WMo<sub>3</sub>Te<sub>8</sub> (space group P-6m2, No. 187), -1% uniaxial deformation along [11-20]
functional: DFT-LDA
computed bandgap energy: 0.60 eV

Rb<sub>2</sub>Sn<sub>2</sub>H<sub>5</sub>Br (space group P4/mmm, No. 123), at a pressure of 4 GPa
functional: revPBE
computed bandgap energy: 0.00 eV

LiNbS<sub>3</sub> (space group R3c, No. 161)
functional: PBE0@PBE
computed bandgap energy: 2.43 eV

Sn<sub>2</sub>Sb<sub>2</sub>Se<sub>5</sub> (space group Cm, No. 8), -1% uniaxial deformation along [100]
functional: DFT (PBE)
computed bandgap energy: 0.00 eV

Ca<sub>2</sub>Ge (space group P6<sub>3</sub>/mmc, No. 194)
functional: DFT (PBEsol)
computed bandgap energy: 0.00 eV

MnP-type FeAs (space group Pnma), at 20 GPa
functional: DFT (PBE)
computed bandgap energy: 0.00 eV
experimental value: FeAs (Pnma) at ambient pressure: band gap 0 eV (metallic, no gap)

LaIrP (space group I41md)
functional: r2SCAN meta-GGA
computed bandgap energy: 0.00 eV
experimental value: band gap 0 eV (a metal, no gap)

B1 AlN
functional: SCAN
computed bandgap energy: 5.53 eV
experimental value: AlN (P63mc): band gap 6.3 eV (direct)

YInN<sub>2</sub> (space group R-3m, No. 166)
functional: PBE0@PBE
computed bandgap energy: 3.43 eV

NaHP<sub>2</sub>O<sub>6</sub> (space group R32, No. 155)
functional: DFT (PBEsol)
computed bandgap energy: 1.89 eV

In<sub>2</sub>GaNAs<sub>2</sub> (space group Imm2, No. 44), biaxial ε<sub>∥</sub> = +1.6%, (010) plane
functional: DFT-LDA
computed bandgap energy: 0.00 eV

HfZr<sub>2</sub>TiO<sub>8</sub> (space group C222, No. 21), ordering with C222 symmetry, 50% of pairs unlike
functional: PBE0
computed bandgap energy: 5.31 eV

Ge<sub>2</sub>Al<sub>2</sub>Te<sub>5</sub> (space group P-3m1, No. 164), biaxial ε<sub>∥</sub> = +1.2%, (0001) plane
functional: PW91
computed bandgap energy: 0.00 eV

w-BN (space group P6<sub>3</sub>mc, No. 186), at a pressure of 8 GPa
functional: GW (G0W0@PBE)
computed bandgap energy: 6.71 eV
experimental value: BN (phase not stated) at ambient pressure: band gap 6.4 eV (300 K, indirect)

Ba<sub>2</sub>CdHgO<sub>4</sub> (space group Pmn2<sub>1</sub>, No. 31)
functional: HSE06@PBE
computed bandgap energy: 1.74 eV

AgIn<sub>2</sub> (space group R3m, No. 160), -0.75% uniaxial deformation along [11-20]
functional: DFT (PBE)
computed bandgap energy: 0.00 eV
experimental value: unstrained AgIn2 (C16, I4/mcm): band gap 0 eV (a metal, no gap)

TaNbSe<sub>2</sub>S<sub>2</sub>I<sub>4</sub>, atomically thin sheet
functional: HSE06@PBE
computed bandgap energy: 2.15 eV

Li<sub>2</sub>Sn<sub>2</sub>O<sub>5</sub> (space group Ccc2, No. 37), +1% uniaxial deformation along [010]
functional: HSE06@PBE
computed bandgap energy: 3.55 eV

MoGeSi (space group I4mm, No. 107), biaxial ε<sub>∥</sub> = +1.2%, (110) plane
functional: DFT (PBE)
computed bandgap energy: 0.00 eV

Zn<sub>5</sub>Se<sub>4</sub>Te (space group I-4m2, No. 119)
functional: DFT (PBE)
computed bandgap energy: 0.91 eV

HfTiS<sub>2</sub>Se<sub>2</sub>, atomically thin sheet
functional: r2SCAN meta-GGA
computed bandgap energy: 0.43 eV

Ge<sub>3</sub>SiO<sub>8</sub> (space group P2/m, No. 10), +1.6% uniaxial deformation along [001]
functional: HSE06@PBE
computed bandgap energy: 3.64 eV

HfSn<sub>2</sub>TiO<sub>8</sub> (space group C2/m, No. 12)
functional: DFT (PBEsol)
computed bandgap energy: 1.99 eV

LiMoN<sub>2</sub> (space group R3m, No. 160), (10-10) biaxial strain, ε<sub>∥</sub> = +2%, ε<sub>⊥</sub> = 0
functional: DFT (PBE)
computed bandgap energy: 0.00 eV